Computed values

Formula; Space group; Case; Method; Remark; Result; experiment
Mn2CoS2O4; Cm; +1.6% uniaxial strain along [010]; rVV10; -; "density of states within about 0.2 eV of the Fermi level 0.408 states/eV per atom; spin polarisation near the Fermi level 90.39 %; largest spin moment on one atom 2.626 μB; energy relative to the unstrained cell 1.116 meV/atom; uniaxial stress, positive in tension 1.916 GPa"; -
VNiLa2O6; R-3, #148; -; PBEsol+SOC; -; "density of states within about 0.2 eV of the Fermi level 0.505 states/eV per atom; largest spin moment on one atom 1.379 μB; largest orbital moment on one atom, in size 0.125 μB"; -
Cr8Ta; I4/mmm, #139; [100]–[001] shear strain: +3.38%; AM05; -; density of states within about 0.2 eV of the Fermi level 0.642 states/eV per atom; -
C2Si3; Imma, #74; under 3 GPa pressure; HSE06; -; density of states within about 0.2 eV of the Fermi level 0.106 states/eV per atom; -
InNi4Cu; P-6m2, #187; -; MS-B86bl; -; density of states within about 0.2 eV of the Fermi level 0.854 states/eV per atom; -
SnY2; P4/nmm, #129; -; r2SCAN; -; "density of states within about 0.2 eV of the Fermi level 0.595 states/eV per atom; shear modulus (Hill average) 39.38 GPa; Young's modulus (Hill average) 96.93 GPa; elastic constant C11 91.93 GPa; elastic constant C12 41.73 GPa; elastic constant C13 34.12 GPa"; -
L10 FeNi; -; [001]–[110] shear strain: +2.25%; PBEsol; -; "density of states within about 0.2 eV of the Fermi level 0.638 states/eV per atom; mean Fermi velocity 4.482 10⁵ m/s; spin polarisation near the Fermi level -29.84 %; largest spin moment on one atom 2.522 μB; energy relative to the unstrained cell 2.411 meV/atom; shear stress 3.198 GPa"; unstrained FeNi (alloy, Fm-3m): ordered moment 2.6 μB (for Fe, neutron diffuse scattering)
Ag4Mg2Sr; I4/mmm, #139; -; r2SCAN+D3(BJ); doubtful; density of states within about 0.2 eV of the Fermi level 0.326 states/eV per atom; -
PtNiHf5Ti; Pmm2, #25; -; HSE06; -; density of states within about 0.2 eV of the Fermi level 0.870 states/eV per atom; -
Ga5NiMn4; P4/mmm, #123; fixed Mn4NiAl5 cell; r2SCAN; -; "density of states within about 0.2 eV of the Fermi level 0.498 states/eV per atom; spin polarisation near the Fermi level 1.55 %; largest spin moment on one atom 3.057 μB"; -
Ga4NAs3; Cm, #8; under 10 GPa pressure; LDA; -; density of states within about 0.2 eV of the Fermi level 0.046 states/eV per atom; -
NbS; P-6m2, #187; +2.25% biaxial (0001) strain at constant perpendicular cell length; LDA; -; "density of states within about 0.2 eV of the Fermi level 0.623 states/eV per atom; mean Fermi velocity 5.557 10⁵ m/s; energy relative to the unstrained cell 18.72 meV/atom; mean in-plane stress, positive in tension 8.963 GPa"; -
CuFe2Zr3; Cmmm, #65; -; PBEsol; -; density of states within about 0.2 eV of the Fermi level 0.695 states/eV per atom; -
MnPt2Al; Cmmm; +3% biaxial strain in the (010) plane; r2SCAN; not the ground state; "density of states within about 0.2 eV of the Fermi level 0.366 states/eV per atom; mean Fermi velocity 6.425 10⁵ m/s; spin polarisation near the Fermi level 15.63 %; largest spin moment on one atom 4.165 μB; orbital moment of the most magnetic element 0.027 μB; energy relative to the unstrained cell 13.64 meV/atom"; -
InPt2; Fm-3m, #225; under 15 GPa pressure; WC; -; "density of states within about 0.2 eV of the Fermi level 0.295 states/eV per atom; mean Fermi velocity 9.457 10⁵ m/s"; -
Ni3RuTiSi3; Amm2, #38; -; PBEsol; -; density of states within about 0.2 eV of the Fermi level 0.532 states/eV per atom; -
VTaMoIr; F-43m; -; HSE06; -; "density of states within about 0.2 eV of the Fermi level 0.644 states/eV per atom; mean Fermi velocity 3.589 10⁵ m/s; shear modulus (Hill average) 121.3 GPa; Young's modulus (Hill average) 317.6 GPa; elastic constant C11 471.2 GPa; elastic constant C12 181.6 GPa"; -
SnCoIrMn; F-43m, #216; uniaxial [110] strain of +1%; r2SCAN; -; "density of states within about 0.2 eV of the Fermi level 0.275 states/eV per atom; mean Fermi velocity 6.466 10⁵ m/s; spin polarisation near the Fermi level 58.12 %; largest spin moment on one atom 3.655 μB"; -
MnCu2GeS4; I-42m, #121; +2% biaxial (001) strain at constant perpendicular cell length; rVV10; -; "density of states within about 0.2 eV of the Fermi level 0.118 states/eV per atom; spin polarisation near the Fermi level 23.31 %; largest spin moment on one atom 4.147 μB; energy relative to the unstrained cell 7.037 meV/atom; mean in-plane stress, positive in tension 2.853 GPa"; unstrained MnCu2GeS4 (Pmn21): ordered moment 4.3 μB (for Mn, neutron diffraction)
L21 GaMnCo2; -; -; rVV10; -; "density of states within about 0.2 eV of the Fermi level 0.601 states/eV per atom; mean Fermi velocity 1.874 10⁵ m/s; spin polarisation near the Fermi level 71.28 %; largest spin moment on one atom 2.647 μB"; ordered moment 3 μB (L21, for Mn)
Au5Ag4Sb; P3m1; -; MS-PBEl; -; density of states within about 0.2 eV of the Fermi level 0.266 states/eV per atom; -
CuRhMg2O6; R3, #146; uniaxial [11-20] strain of +2%; PBEsol; doubtful: the average over energy may be far from the value at the Fermi level itself, and can even change the other way; density of states within about 0.2 eV of the Fermi level 0.662 states/eV per atom; -
LaB6; Pm-3m; -; PBEsol; -; "density of states within about 0.2 eV of the Fermi level 0.128 states/eV per atom; shear modulus (Hill average) 132.7 GPa; Young's modulus (Hill average) 319.8 GPa; elastic constant C11 489.8 GPa; elastic constant C12 25.87 GPa; elastic constant C44 89.69 GPa"; Young's modulus 400 GPa, C11 474 GPa (single crystal, 200 K, ultrasonic), C12 18.2 GPa (single crystal, 300 K, sound velocity), C44 90.1 GPa (single crystal, 300 K, sound velocity)
NbAg4; R-3m; -; WC; -; density of states within about 0.2 eV of the Fermi level 0.527 states/eV per atom; -